Calculated properties

compound  space group  system  method  remark  highest zone-center phonon [cm-1]  measured
GaSrSO2  #123  -  PET-OMat-S (machine-learned potential)  without LO-TO splitting  424  -
SnSe2  -  sheet, +1.5% biaxial strain in its plane  DFT (PBE)  without LO-TO splitting  245  -
zinc-blende AlP  -  -  PET-OMAD-S (machine-learned potential)  without LO-TO splitting  432  zone-centre TO phonon = 54.5 meV, or 440 cm⁻¹ (zincblende)
B1 ScN  -  -3% biaxial strain in (001), no Poisson relaxation  DFT (PBEsol)  without LO-TO splitting  398  ScN (Fm-3m): highest zone-centre phonon = 340.7 cm⁻¹ (film, spectroscopic ellipsometry)
Al2In  #71  -  PET-MAD-S 1.6 (machine-learned potential)  without LO-TO splitting  284  -
Mg2C  Fm-3m  -  DFT (PBEsol)  without LO-TO splitting  406  -
Zn2BeMgS4  #160  -  PET-MAD-S 1.6 (machine-learned potential)  without LO-TO splitting  612  -
TlSbS2  #166  -  PET-OMat-S (machine-learned potential)  without LO-TO splitting  231  -
CaF2  #225  +1% strain along [001], no Poisson relaxation  MACE-MPA-0 (machine-learned potential)  without LO-TO splitting  287  unstrained CaF2 (fluorite, Fm-3m): highest zone-centre phonon = 323 cm⁻¹ (single crystal, 300 K, Raman spectroscopy)
FeBr2  P42/mnm  -  DFT (PBE)  not the ground state; without LO-TO splitting  184  -
Cd2SSe  #115  +2% strain applied along the [100] axis  PBEsol+D3  without LO-TO splitting  271  -
WSSe  -  ultrathin sheet, +2% in-plane uniaxial strain perpendicular to the shortest lattice vector  GFN1-xTB (tight binding)  without LO-TO splitting  408  -
CuPt-ordered GaInP2  -  under biaxial strain of -1% in the (0001) plane  DFT (PBE)  without LO-TO splitting  341  unstrained GaInP2 (alloy, F-43m): highest zone-centre phonon = 372 cm⁻¹ (infrared transmission)
Al2GaScN4  #8  -  PET-OMat-S (machine-learned potential)  without LO-TO splitting  696  -
AgHgBr2  #160  -  PET-MAD-S 1.6 (machine-learned potential)  doubtful: it relaxed to a cell whose proportions differ from the given one's by over 8%; without LO-TO splitting  157  -
Cd4Te3Se  #215  under biaxial strain of -1.5% in the (111) plane  Stillinger-Weber (force field)  without LO-TO splitting  232  -
hcp Ta  #194  -  RPBE  without LO-TO splitting  181  -
Fe4MnNb  #187  -  SevenNet-l3i5 (machine-learned potential)  without LO-TO splitting  388  -
W2Se3S  -  ultrathin sheet, ε_biax = +1% in plane  Stillinger-Weber (force field)  without LO-TO splitting  456  -
NaCl-type NaH  -  under biaxial strain of +1% in the (001) plane  DFT-LDA  without LO-TO splitting  584  unstrained NaH (Fm-3m): highest zone-centre phonon = 500.3 cm⁻¹ (powder, zone-centre TO phonon)
Hg6SSe2Te3  P3m1  -  Stillinger-Weber (force field)  without LO-TO splitting  321  -
AlN  Fm-3m  -  PET-MAD-S 1.6 (machine-learned potential)  without LO-TO splitting  447  AlN (F-43m): highest zone-centre phonon = 646 cm⁻¹ (film, infrared spectroscopic ellipsometry)
Sb4Ga3BN8  Pm  -  PET-OMat-S (machine-learned potential)  without LO-TO splitting  843  -
antifluorite Rb2S  #225  under 1.5 GPa pressure  DFT (PBE)  without LO-TO splitting  158  -